{"compound": "CuSrSF", "space_group": "P4/nmm", "method": "GGA-PBEsol", "theoretical Eg [eV]": 1.6, "expt.": "band gap 3.1 eV"}
{"compound": "Rh5Ge", "space_group": "C2/m", "system": "at 6 GPa", "method": "r²SCAN", "theoretical Eg [eV]": 0.0}